Calculated properties

HSE gives a Re substitutional on Cu (site 2 of 2) in famatinite-type Cu3SbSe4 (site fraction 1/12) a density of states within about 0.4 eV of the Fermi level of 0.223 states/eV per atom. r2SCAN+SOC gives a neutral Si-on-Mo antisite (next to 9 Ge and 1 Si) in ordered W0.25Mo0.75Ge1.25Si0.75 (P4mm) (48 atoms per supercell) a density of states within about 0.4 eV of the Fermi level of 0.225 states/eV per atom. LDA gives rhombohedral Sb (R-3m) (remark: doubtful) a density of states within about 0.4 eV of the Fermi level of 0.177 states/eV per atom. r²SCAN gives a Te substitutional on S (site 2 of 3) in PdTa2S6 (C2/m) (site fraction 1/18) a density of states within about 0.4 eV of the Fermi level of 0.103 states/eV per atom. rMS-RPBEl gives a W substitutional on Ti in PdTaTiHf (P4mm) (site fraction 1/8) a density of states within about 0.4 eV of the Fermi level of 0.900 states/eV per atom. HSE predicts that a neutral Mo vacancy (site 1 of 5) in Mo14WTa (P4/mmm) (32 atoms per supercell) has a density of states within about 0.4 eV of the Fermi level of 0.468 states/eV per atom. AM05 gives famatinite Cu3SbS4 (I-42m) (remark: doubtful: the average over energy may be far from the value at the Fermi level itself, and can even change the other way) a density of states within about 0.4 eV of the Fermi level of 0.287 states/eV per atom. BEEF-vdW gives a neutral Zn-on-Ag antisite in BaAgZn2 (R-3m) (32-atom cell) a density of states within about 0.4 eV of the Fermi level of 0.681 states/eV per atom. HSE gives a neutral Cl-on-Zr antisite in a sheet of ZrCl (36 atoms per supercell) a density of states within about 0.4 eV of the Fermi level of 0.325 states/eV per atom. r²SCAN gives Mn23C6 (Fm-3m) (remark: doubtful) a density of states within about 0.4 eV of the Fermi level of 0.700 states/eV per atom, a spin polarisation near the Fermi level of 6.18 % and a largest spin moment on one atom of 3.490 μB. r2SCAN+SOC predicts that a neutral Zr vacancy (site 1 of 2) in Zr3N2 (Immm) (35-atom cell) has a density of states within about 0.4 eV of the Fermi level of 0.429 states/eV per atom. HSE predicts that a Si substitutional on C (site 4 of 4) in VTa7C8 (P-1) (site fraction 1/16) has a density of states within about 0.4 eV of the Fermi level of 0.260 states/eV per atom. r²SCAN gives Al3Fe3CuMn (Imm2) (remark: doubtful: it relaxed to a cell whose proportions differ from the given one's by over 8%) a density of states within about 0.4 eV of the Fermi level of 0.526 states/eV per atom, a spin polarisation near the Fermi level of -19.36 %, a largest spin moment on one atom of 3.719 μB and an energy of mixing from Mn2Fe3Al3 and Cu2Fe3Al3 in the Immm structure of -84.59 meV/atom. r²SCAN predicts that CrFe2Al (F-43m) has a density of states within about 0.4 eV of the Fermi level of 0.884 states/eV per atom, a spin polarisation near the Fermi level of 24.28 % and a largest spin moment on one atom of 2.759 μB. OFR2 gives Zn3RhLa2 (Pmm2) a density of states within about 0.4 eV of the Fermi level of 0.753 states/eV per atom. LDA gives an Al substitutional on Cr in SnCrO2 (P63/mmc) (site fraction 1/8) a density of states within about 0.4 eV of the Fermi level of 0.208 states/eV per atom, a spin polarisation near the Fermi level of 44.21 %, a net spin moment of the cell of 20.51 μB and a largest spin moment on one atom of 3.042 μB. LDA gives ordered In1.5Ga0.5SbBi (C2) a density of states within about 0.4 eV of the Fermi level of 0.091 states/eV per atom. r²SCAN gives a Pb substitutional on Mg in Au6PdMg2 (C2/m) (site fraction 1/8) a density of states within about 0.4 eV of the Fermi level of 0.280 states/eV per atom. MN15-L predicts that γ′-Ni3Al (Pm-3m) has a density of states within about 0.4 eV of the Fermi level of 0.702 states/eV per atom, a spin polarisation near the Fermi level of -58.01 % and a largest spin moment on one atom of 0.344 μB. In experiments on it, the ordered moment is 0.075 μB (cubic Cu3Au type (L1_2), for Ni, magnetisation). r²SCAN predicts that Ni4Pt5Co (P4/mmm) has a density of states within about 0.4 eV of the Fermi level of 1.012 states/eV per atom, a spin polarisation near the Fermi level of -58.78 % and a largest spin moment on one atom of 2.138 μB. OFR2 gives Ga substituting for Ge (next to 2 Ni and 1 Pt) in Zr2PtNiGe4 (Pm) (1 in 16) a density of states within about 0.4 eV of the Fermi level of 0.416 states/eV per atom. rVV10 predicts that a Bi substitutional on Se (site 7 of 7) in Sn3TaSSe7 (Pm) (with 14.3% bismuth) (remark: doubtful: the average over energy may be far from the value at the Fermi level itself, and can even change the other way) has a density of states within about 0.4 eV of the Fermi level of 0.336 states/eV per atom. GGA-PBEsol predicts that a Pd substitutional on Cu (site 2 of 5) in Cu5Ni2Co3 (P3m1) (with 5% palladium) has a density of states within about 0.4 eV of the Fermi level of 0.761 states/eV per atom and a largest spin moment on one atom of 1.749 μB. GGA-PBEsol gives ZnCoRhMn (F-43m) a density of states within about 0.4 eV of the Fermi level of 0.951 states/eV per atom, a spin polarisation near the Fermi level of 52.63 % and a largest spin moment on one atom of 2.678 μB. WC gives a Ru substitutional on Rh in CuNiRhTa (I-4m2) (with 20% ruthenium) a density of states within about 0.4 eV of the Fermi level of 0.508 states/eV per atom. HISS gives an Ir substitutional on Rh in CuRh2Ge (Fm-3m) (site fraction 1/16) a density of states within about 0.4 eV of the Fermi level of 0.248 states/eV per atom. GGA-PBEsol predicts that Pb substituting for Sn in TaSn2 (P3212) (1 in 18) has a density of states within about 0.4 eV of the Fermi level of 0.430 states/eV per atom. GGA-PBEsol predicts that a Hf substitutional on Ta (3-fold site) in AlTa3C2 (P63/mmc) (with 16.7% hafnium) has a density of states within about 0.4 eV of the Fermi level of 0.291 states/eV per atom. r2SCAN+SOC predicts that a neutral Al vacancy (next to 6 Al and 6 Zr) in AlTa2Zr2C3 (P3m1) (48 atoms per supercell) has a density of states within about 0.4 eV of the Fermi level of 0.397 states/eV per atom. r²SCAN gives a neutral Zn vacancy (6-fold site) in Zn2NiO4 (Imma) (28 atoms per supercell) a density of states within about 0.4 eV of the Fermi level of 0.361 states/eV per atom. HSE predicts that neutral interstitial B in AgMo7 (P4/mmm) (32 atoms per supercell) has a density of states within about 0.4 eV of the Fermi level of 0.599 states/eV per atom. HSE gives an Al substitutional on Mg in In2Zr9Mg (P4/mmm) (site fraction 1/4) a density of states within about 0.4 eV of the Fermi level of 0.710 states/eV per atom.